Q: What does r2SCAN give for TiNb3C4 (Pm-3m) (on the lattice of Nb3CrC4)?
A: The calculated E_gap is 0.0 eV.

Task: estimate the GFN1-xTB (tight binding) result for Ag7Al (Fm-3m).
Answer: frequency of the lowest Γ-point optical mode (negative values denote imaginary frequencies) 53.49 cm-1

Task: estimate the PBEsol result for GaAsSSe3 (P1).
Answer: bulk modulus B0 20 GPa

Task: estimate the r2SCAN+D3(BJ)-ATM result for Ti₃Rh (#223) (lattice parameters set to Ti₃Au values).
Answer: density of states within about 0.2 eV of the Fermi energy 1.429 states/eV per atom

Task: estimate the PET-OMAD-S (machine-learned potential) result for fcc Pt (+0.75% biaxial strain parallel to (111)).
Answer: E_strained − E_unstrained 1.213 meV atom⁻¹ and mean in-plane stress σ∥ (positive = tensile) 1.747 GPa

Q: What does PET-MAD-S 1.6+D3(BJ) (machine-learned potential) give for Mg₂CdHg₄S₇ (#160) (remark: without LO-TO splitting)?
A: The highest phonon wavenumber at q = 0 (without LO–TO splitting) is 377 cm-1.

Q: What does rVV10 give for PtZr3SSe7 (P3m1)?
A: The elastic constant C44 is 12.53 GPa, the Voigt-Reuss-Hill Poisson ratio ν_VRH is 0.243 and the density of states within about 0.4 eV of the Fermi energy is 0.191 states/eV per atom.

Task: estimate the non-SCC DFTB (tight binding) result for BN (F-43m) (-1% uniaxial strain along [001]).
Answer: mean atomic volume 6 Å3/atom
In experiments on unstrained BN (F-43m), the volume is 5.91 Å³/atom (diffraction).

Q: What does HSE06 give for MgCu2GeTe4 (I-42m)?
A: The mean atomic volume is 29 Å3/atom.

Task: estimate the optB86b-vdW result for RaPdBr₆ (#166).
Answer: mean atomic volume 30 Å3/atom

Q: What does HSE12s give for MoCo (P4/mmm) (on the lattice of MoIr)?
A: The calculated E_gap is 0.0 eV.

Q: What does PBEsol give for LaNi2P2 (I4/mmm)?
A: The density of states within about 0.2 eV of the Fermi energy is 0.369 states/eV per atom, the orientationally averaged unscreened plasma frequency is 4.037 eV, the basal-plane Drude plasma energy ħω_p is 3.853 eV, the unscreened plasma frequency along c is 4.384 eV, the directionally averaged resistivity–mean free path product is 15.05 10⁻¹⁶ Ω m² and the basal-plane ρλ is 16.65 10⁻¹⁶ Ω m².

Q: What does PET-OMAD-S (machine-learned potential) give for Mg₂Zn₃Al (#166) (+1.6% (0001) biaxial strain, out-of-plane dimension fixed)?
A: The E_strained − E_unstrained is 4.022 meV atom⁻¹ and the mean in-plane stress σ∥ (positive = tensile) is 2.343 GPa.

Task: estimate the PET-OMat-S+D3(BJ) (machine-learned potential) result for ferroelectric LiTaO₃ (+1.5% biaxial strain parallel to (0001)).
Answer: mean atomic volume 11 Å3/atom
Experiment gives unstrained LiTaO3 (R3c) a volume of 10.57 Å³/atom (293 K, diffraction).

Task: estimate the r2SCAN+rVV10 result for TiNiSi₂ (#129).
Answer: density of states within about 0.2 eV of the Fermi energy 0.688 states/eV per atom

Q: What does LDA give for W₂O₂Cl₃F₃ (#6) (remark: doubtful: it includes the strain energy of another functional's geometry)?
A: The E_form is -2.1 eV/atom.

Q: What does PET-OMat-S (machine-learned potential) give for Ba₄MnZn₃Ge₄ (#121)?
A: The mean atomic volume is 27 Å3/atom.

Q: What does MACE-MPA-0 (machine-learned potential) give for Ir₂Al₂Ge (#164)?
A: The elastic constant C44 is 88.61 GPa, the Voigt-Reuss-Hill Poisson ratio ν_VRH is 0.330, the vL (polycrystal) is 5.117 km s⁻¹, the S-wave velocity of the polycrystalline material is 2.579 km s⁻¹ and the θD^el is 342.3 K.

Q: What does PBEsol give for AlSb (#216) (uniaxially strained by -2% along [111]) (remark: without LO-TO splitting)?
A: The highest phonon wavenumber at q = 0 (without LO–TO splitting) is 318 cm-1.
When unstrained AlSb (F-43m) is measured, the highest zone-centre phonon is 319 cm⁻¹ (infrared reststrahlen reflectivity).

Q: What does PET-MAD-S 1.6 (machine-learned potential) give for K2Na4BiAs (Pmm2)?
A: The E_form is -0.5 eV/atom.

Q: What does MACE-MPA-0 (machine-learned potential) give for InAl₃N₃As (#160) (+0.75% biaxial strain parallel to (0001))?
A: The frequency of the lowest Γ-point optical mode (negative values denote imaginary frequencies) is 70.34 cm-1.

Task: estimate the PET-OMAD-S (machine-learned potential) result for YCuAu₂ (#123).
Answer: modulus of rigidity (Hill average) 20.51 GPa, polycrystalline Young's modulus (Hill) 57.79 GPa, elastic constant C11 132.3 GPa, elastic constant C12 83.18 GPa, elastic constant C13 98.27 GPa and elastic constant C33 129.8 GPa

Q: What does r2SCAN give for VRu₂Zn (#225) (at p = 10 GPa) (remark: without LO-TO splitting)?
A: The highest phonon wavenumber at q = 0 (without LO–TO splitting) is 254 cm-1.

Q: What does PET-MAD-S 1.6+D3(BJ) (machine-learned potential) give for Cd₄HgSTe₄ (#160)?
A: The bulk modulus B0 is 43 GPa.